Calculated properties

formula, space group, case, functional, remark, result, lab value
C22H14N2, P21/c, at 2 GPa, r2SCAN+D3(BJ), doubtful: two programs disagree under rVV10, lattice constant b 5.037 Å, -
hydrogen bromide phase III, -, -, r2SCAN+D3(BJ), -, lattice constant b 5.243 Å; density 3.060 g/cm³; mean distance to the nearest neighbour 1.450 Å; shortest distance from H to another atom 1.450 Å, "a = 6.12, b = 5.44, c = 5.614 Å (diffraction, on the paper's own axes); HBr (cubic, Fm-3m): density = 2.78 g/cm³ (100 K)"
CH4N2Se, Pmc21, at 3 GPa, HSE06+D3, doubtful: two programs disagree under rVV10, lattice constant b 5.595 Å; lattice constant c 6.827 Å, -
CaCu2O3, Pmmn, -3% uniaxial strain along [100], DFT (r2SCAN), doubtful, lattice constant b 10.61 Å; lattice constant c 3.449 Å, "CaCu2O3 (Pmmn): a = 9.946, b = 4.079, c = 3.46 Å (on the paper's own axes)"
C7H13Cl2N, P212121, at 1 GPa, r2SCAN+D3(BJ), doubtful: two programs disagree under rVV10, lattice constant b 9.215 Å; change in volume -6.352 %, "C7H13Cl2N (P212121): a = 8.312, b = 9.493, c = 11.608 Å (293 K, diffraction, on the paper's own axes)"
C7H10O5, P21, -, r2SCAN+D3(BJ), doubtful: two programs disagree under rVV10, lattice constant b 7.701 Å, -
WAg2Ni2, C2/m, -, DFT (r2SCAN), doubtful, lattice constant b 3.312 Å, -
AsI2, P-1, -, rev-vdW-DF2, -, lattice constant b 7.006 Å; lattice constant c 7.536 Å; density 4.926 g/cm³; mean distance to the nearest neighbour 2.606 Å, -
RbKAg2Cl6, P-1, -, DFT (r2SCAN), -, lattice constant b 8.207 Å; lattice constant c 8.970 Å; density 3.210 g/cm³; mean distance to the nearest neighbour 2.537 Å; longest distance from K to its first shell of neighbours 3.534 Å, -
Ba5BiPO2, Cm, -, DFT (r2SCAN), -, lattice constant b 5.506 Å; lattice constant c 7.851 Å; density 5.432 g/cm³; β of the conventional cell 108.4 °, -
H3PS4, Cm, -, r2SCAN+D3(BJ), doubtful, lattice constant b 10.24 Å, -
CoPt2Ni3, Pmmm, at 4 GPa, DFT (r2SCAN), doubtful: two programs disagree under PBEsol, lattice constant b 3.532 Å, -
C4H10O, P1, -, rVV10, doubtful, lattice constant b 5.443 Å; lattice constant c 8.720 Å, "a = 5.101, b = 5.531, c = 9.032 Å (110 K, powder X-ray diffraction, on the paper's own axes)"
C14H14N4O6, P-1, uniaxial strain ε = +1.5% along [100], r2SCAN+D3(BJ), -, lattice constant b 7.354 Å; lattice constant c 12.35 Å; density 1.673 g/cm³; mean distance to the nearest neighbour 1.135 Å; shortest distance from O to its first shell of neighbours 1.239 Å; longest distance from O to its first shell of neighbours 1.269 Å, "C14H14N4O6 (P-1): a = 3.671, b = 7.603, c = 12.478 Å (single crystal, 100 K, single-crystal X-ray diffraction, on the paper's own axes)"
C5H10N10O2, P-1, -, r2SCAN+D3(BJ), -, lattice constant b 7.873 Å; lattice constant c 10.11 Å; density 1.475 g/cm³; mean distance to the nearest neighbour 1.130 Å, "a = 7.296, b = 7.97, c = 10.126 Å (single crystal, 100 K, single-crystal X-ray diffraction, on the paper's own axes)"
C2H7NS, Cc, at 1.5 GPa, HSE06+D3, doubtful: two programs disagree under rVV10, lattice constant b 8.762 Å; lattice constant c 8.739 Å, "C2H7NS (Cc): a = 5.187, b = 9.311, c = 8.847 Å (193 K, X-ray diffraction, on the paper's own axes)"
C2H9N4O4As, Cc, -, r2SCAN+D3(BJ), doubtful: two programs disagree under rVV10, lattice constant b 6.699 Å, -
C30H36Br2N2O4, P-1, at 1 GPa, r2SCAN+D3(BJ), -, lattice constant b 8.229 Å; density 1.696 g/cm³; mean distance to the nearest neighbour 1.167 Å; shortest distance from Br to its first shell of neighbours 1.885 Å; longest distance from Br to its first shell of neighbours 1.885 Å, "C30H36Br2N2O4 (P-1): a = 4.681, b = 8.334, c = 18.206 Å (153 K, X-ray diffraction, on the paper's own axes)"
C14H8N2, P21, at 3 GPa, r2SCAN+D3(BJ), doubtful: two programs disagree under rVV10, lattice constant b 11.26 Å; change in volume -13.49 %, "C14H8N2 (P21): a = 3.78, b = 11.368, c = 12.089 Å (single crystal, 173 K, single-crystal diffraction, on the paper's own axes)"
C6H3F5O3Se, P-1, -, r2SCAN+D3(BJ), doubtful: two programs disagree under rVV10, lattice constant b 5.194 Å, -
hafnium pentatelluride, Cmcm, uniaxial strain ε = -1.5% along [001], r2SCAN+D3(BJ), doubtful, lattice constant b 14.73 Å, "HfTe5 (Cmcm): a = 3.964, b = 14.443, c = 13.684 Å (10 K, powder diffraction, on the paper's own axes)"
Tl2PbBr4, C2/m, uniaxial strain ε = -3.6% along [100], hybrid DFT (HSE06), doubtful: the cell may not be fully relaxed, lattice constant b 4.430 Å; lattice constant c 9.398 Å; density 5.925 g/cm³; mean transverse strain 0.853 %, -